{"formula": "(010)-oriented ordered Ta0.75Nb0.25 surface", "sg": "Cmmm, No. 65", "case": "7.1 Å thick film", "xc": "PBEsol", "density of states within about 0.2 eV of the Fermi level [states/eV per atom]": 1.347}
{"formula": "Ag3NbS4", "sg": "P-43m", "xc": "LDA", "formation energy [eV/atom]": -0.5}
{"formula": "(110)-oriented ordered Ba0.5Sr0.5O surface", "sg": "P4/mmm, No. 123", "case": "5.4 Å thick film", "xc": "PBE+rVV10L", "remark": "doubtful: it includes the strain energy of another functional's geometry", "surface energy [J/m2]": 0.4}
{"formula": "PdTa2N3Br3", "sg": "Cm", "xc": "PBE+D3(BJ)", "lattice constant a [Å]": 12.25, "lattice constant b [Å]": 3.220, "lattice constant c [Å]": 8.901, "density [g/cm³]": 7.564, "mean distance to the nearest neighbour [Å]": 2.144, "β of the conventional cell [°]": 110.4}
{"formula": "ZnMg3S2Se2", "sg": "Fmm2, No. 42", "xc": "PBEsol", "energy of mixing from Zn2SSe and Mg2SSe in the P-4m2 structure [meV/atom]": 9.153}
{"formula": "Cd2SO", "sg": "P-4m2", "xc": "PBEsol", "volume [Å³/atom]": 20}
{"formula": "TaS2", "case": "two-dimensional structure", "xc": "BLYP", "work function [eV]": 5.7}
{"formula": "BN", "sg": "P-6m2, No. 187", "xc": "HSE06@PBE", "calculated widest gap near the Fermi level [eV]": 5.678, "calculated gap between filled and empty levels [eV]": 5.678, "measured": "optical gap 6.04 eV (deep-UV cryogenic micro-photoluminescence of the exciton)"}
{"formula": "ceria (CeO2)", "case": "nitrogen on the oxygen site, doped with 12.5% nitrogen", "xc": "PBE", "lattice constant a [Å]": 5.483, "mean distance from the doped site to its 4 nearest neighbours [Å]": 2.396, "change in volume per atom [%]": 1.057}
{"formula": "(100)-oriented ordered Ti0.5Zr0.5O2 surface", "sg": "P-421m, No. 113", "case": "4.8 Å thick film", "xc": "PBE", "ionization energy [eV]": 7.7}
{"formula": "(101)-oriented tetragonal MoGe2 surface", "case": "12.4 Å thick film", "xc": "PET-OMat-S (machine-learned potential)", "surface energy [J/m2]": 1.5}
{"formula": "Bi4Sb2Te9", "sg": "C2/m, No. 12", "case": "two-dimensional structure, 1L", "xc": "PBE+D3(BJ)", "cleavage energy [J/m2]": 0.4}
{"formula": "ScAlP2", "sg": "P3m1", "case": "Si substituting for P (next to 1 Al and 3 Sc), 5.56% Si", "xc": "PBEsol", "lattice constant a [Å]": 3.981, "lattice constant c [Å]": 6.685, "mean distance from the doped site to its 4 nearest neighbours [Å]": 2.567, "change in volume per atom [%]": 0.285}
{"formula": "CuPt-ordered GaP0.5As0.5", "case": "neutral arsenic-on-phosphorus antisite defect, relative to the pure elements, supercell of 28 atoms", "xc": "PBEsol+D3", "remark": "doubtful: it includes the strain energy of another functional's geometry", "formation energy [eV]": 0.0}
{"formula": "ordered GeS0.5Te0.5", "sg": "Pmn21, No. 31", "xc": "rev-vdW-DF2", "lattice constant a [Å]": 3.949, "lattice constant b [Å]": 11.03, "lattice constant c [Å]": 4.540, "density [g/cm³]": 5.121, "mean distance to the nearest neighbour [Å]": 2.592, "mean distance from Te to its 3 nearest neighbours [Å]": 2.762}
{"formula": "(110)-oriented antifluorite Na2Se surface", "case": "9.7 Å thick film", "xc": "HSE06@PBE", "calculated smallest direct gap [eV]": 2.909}